Simulation summary

Experiment gives GaCl3 (C2/m) a formation enthalpy of -525 kJ/mol, or -1.36 eV/atom (298 K, thermochemical tables). According to DFT-PBEsol, gallium trichloride (C2/m) has a ΔE_f of -1.15 eV/atom.
At the optB86b-vdW level, CsCuS6 (P-1) shows a ΔE_f of -0.38 eV/atom.
At the DFT-r2SCAN level, ytterbium dialuminide (Fd-3m) shows a cohesive energy (E_c) of 3.56 eV/atom.
According to DFT-r2SCAN, Cs3Bi2I6Cl3 (P-3m1) has a cell volume per atom of 43.5 Å³/atom.
At the rVV10 level, L12 TaRh3 (Pm-3m) shows a ΔE_f of -0.59 eV/atom.
In experiments on NaBO2 (R-3c), the formation enthalpy is -977 kJ/mol (298 K). According to revTPSS, sodium metaborate (R-3c) has a ΔE_f of -2.25 eV/atom.
According to QSGW, vacancy-ordered double perovskite Rb2SnBr6 (Fm-3m) (on the r2SCAN+rVV10 structure) has a calculated smallest valence-to-conduction band separation at the same k-point of 4.29 eV.
At the r²SCAN0 level, Na2Be4(B2O5)(BO3)2 (P1) shows a calculated band-gap energy of 7.98 eV.
Experiment gives BaFe2Se3 (Pnma) a volume of 25.21 Å³/atom (300 K, diffraction). At the optB86b-vdW level, BaFe2Se3 (Pnma) shows a cell volume per atom of 23.4 Å³/atom.
Measurements on Ce3Al (P63/mmc) find a volume of 29.27 Å³/atom (diffraction). According to RPBE, hexagonal Ce3Al has a cell volume per atom of 27.0 Å³/atom.
At the r²SCAN+rVV10 level, Gd211 (Pnma) shows a calculated band-gap energy of 1.54 eV.
At the r²SCAN+rVV10 level, iron orthogermanate (Fd-3m) shows a cohesive energy (E_c) of 5.21 eV/atom.
According to DFT-PBE, Ba3MgSb2O9 (P6_3/mmc) has a ΔE_f of -2.26 eV/atom.
Experimentally, LaBr3 (P63/m) has a volume of 30.98 Å³/atom (diffraction). At the SCAN level, hexagonal lanthanum bromide shows a cell volume per atom of 31.6 Å³/atom.
At the G0W0 and the Bethe-Salpeter equation, for the lowest exciton, which may be dark or indirect level, In4(P2S6)3 (P2_1/c) (on the r2SCAN+rVV10 structure) (remark: estimated for the indirect exciton, with the direct one at 2.76 eV) shows a calculated E_g^opt of 2.69 eV.
According to PBE0, zincospiroffite (Zn2Te3O8) has a calculated smallest valence-to-conduction band separation at the same k-point of 5.57 eV.